First-principles data

According to PBEsol, InGaPSb [P3m1] (-3% biaxial strain in the (0001) plane) has a cell volume per atom of 25.9 Å³ per atom. At the HSE06 level, tetragonal SrPd₂Sn₂ [I4/mmm, no. 139] shows a calculated band-gap energy of 0.00 eV. At the r2SCAN level, AlGaTe3 [Cc] (+1% biaxial strain in the (100) plane) shows a cell volume per atom of 33.1 Å³ per atom. According to r2SCAN, monoclinic Li₂CrOF₅ [Cm, no. 8] has a net spin moment of 0.11 μB per atom. According to PBEsol, tetragonal In₂Al₃PAs₄ [I4̄m2, no. 119] (+3.6% [001]/[100] shear strain) has a calculated Eg^dir of 0.878 eV. At the SCAN0 level, SnGe3O6 [R3] (at 1.5 GPa) shows a calculated band-gap energy of 4.70 eV. At the r2SCAN level, monoclinic Nb₁₀CoIr [C2/m, no. 12] shows a density of states N(E) averaged over approximately EF ± 0.4 eV of 0.866 states/eV per atom and a maximum zone-centre vibrational frequency of the computational cell of 252.4 cm^-1. According to PBEsol, monoclinic BaSb [C2/m, no. 12] (remark: without LO-TO splitting) has an ω_max(Γ) of 167 cm^-1. According to PET-OMAD-S (machine-learned potential), tetragonal HfGeS [P4/nmm, no. 129] has a C44 of 68.13 GPa, a Poisson's ratio (Voigt–Reuss–Hill average) of 0.260, a longitudinal acoustic velocity (polycrystalline average) of 5.003 km s⁻¹, a vt (polycrystal) of 2.848 km s⁻¹ and a ΘD (elastic) of 367.2 K. Experimentally, unstrained Si (Fd-3m) has a volume of 20.02 Å³/atom (298 K, diffraction). At the modified Tersoff (force field) level, hexagonal diamond Si (+3% equibiaxial strain in (101̄0)) shows a cell volume per atom of 20.9 Å³ per atom. At the HSE06 level, trigonal BeZn₂Se₃ [P3m1, no. 156] shows a calculated Eg^dir of 3.036 eV. According to r2SCAN, monoclinic Rb₂Au₆Se₃S [Cm, no. 8] has a K0 of 14 GPa. At the optB86b-vdW level, tetragonal La₂NiZnC [P4/mmm, no. 123] shows a cell volume per atom of 20.8 Å³ per atom. According to r2SCAN, orthorhombic V₅Ru₃ [Cmmm, no. 65] has an enthalpy of formation of -0.37 eV/atom. At the r2SCAN-L level, monoclinic Pd₅Sn [C2/m, no. 12] shows a density of states N(E) averaged over approximately EF ± 0.2 eV of 0.573 states/eV per atom. At the optB86b-vdW level, cubic LiPd₂Sn [Fm3̄m, no. 225] shows an enthalpy of formation of -0.64 eV/atom.